Calculated properties

With PBEsol, we obtain for a (110)-oriented surface of MoCoSi (F-43m) (d_slab = 9.7 Å) a surface energy of 2.10 J/m2.
With r²SCAN, we obtain for an Au substitutional (AuSb) in rhombohedral elemental antimony (R-3m) (1 in every 32 substituted) a substitutional energy of 0.63 eV.
Calculations on Bi incorporated on the Pt sublattice (BiPt) (site 2 of 2) in ZrTa2Pt2Se10 (P3m1) (1 in every 6 substituted) with r2SCAN+D3(BJ) yield a lattice constant a of 3.650 Å, a lattice constant c of 30.19 Å, a ⟨dNN⟩ (dopant site, 6-fold coordination) of 2.776 Å and a ΔV/V (per-atom volumes) of 2.281 %.
Calculations on a (10-10)-oriented surface of Ca3Zn2Ga (P-3m1) (d_slab = 13.3 Å) with MACE-MPA-0 (machine-learned potential) yield a surface energy of 0.71 J/m2.
With r²SCAN, we obtain for Sr incorporated on the K sublattice (SrK) (site 2 of 2) in K2LaYO4 (P2/m) (1 in every 8 substituted) a lattice constant a of 6.226 Å, a b of 3.567 Å, a lattice constant c of 6.455 Å, a ⟨dNN⟩ (dopant site, 6-fold coordination) of 2.621 Å and a ΔV/V (per-atom volumes) of -1.647 %.
With PET-OMAD-S (machine-learned potential), we obtain for Ca3Hg2As3P (Cm) a volume of 22.7 Å^3/atom.
With HSE06, we obtain for the (110) surface of LaAgZn2 (Fm-3m) (12.1 Å film) an E_vac − EF of 3.13 eV.
Calculations on a neutral Al interstitial (Al_{i}) in In2Ga3Al2Sb7 (Imm2) (28-atom supercell, elemental reference states) with PBEsol (remark: doubtful) yield a defect formation energy of 1.81 eV.
Calculations on a (100)-oriented surface of CaRhCoP2 (I-4m2) (d_slab = 5.8 Å) with HSE06 yield a total magnetic moment per atom of 0.00 μB/atom.
With PET-OMat-S (machine-learned potential), we obtain for Rb2CuCl2Br2 (Cmce) a volume of 32.1 Å^3/atom. Measurements on it find a volume of 30.52 Å³/atom (diffraction).
Calculations on a neutral Fe-on-Mo antisite (FeMo) in MoFe4 (I4/m) (25-atom supercell, Mo-rich conditions) with LDA (remark: doubtful: it includes the strain energy of another functional's geometry) yield a defect formation energy of -0.16 eV.
With HSE06, we obtain for ordered Ga2S2Te0.75Se0.25 (Pmm2) a mean Se–neighbor distance (2 nearest neighbors) of 2.366 Å.
Calculations on Ti3B4 (Immm) with PET-OMAD-S (machine-learned potential) yield a ΔHf of -1.00 eV atom⁻¹.
Calculations on a (010)-oriented surface of Tl2ZrSe3 (P21/m) (d_slab = 4.0 Å) with PBEsol yield an E_vac − E_VBM of 5.50 eV.
With r²SCAN, we obtain for a (110)-oriented surface of Ta3Mo4Cr (P4/mmm) (d_slab = 4.5 Å) a DOS within ~0.2 eV of EF of 1.226 states/eV per atom.
With HSE06, we obtain for a neutral Nb-on-Ta antisite in TaNb5C3 (R3) (36-atom cell) (remark: doubtful: the average over energy may be far from the value at the Fermi level itself, and can even change the other way) a DOS within ~0.4 eV of EF of 0.266 states/eV per atom.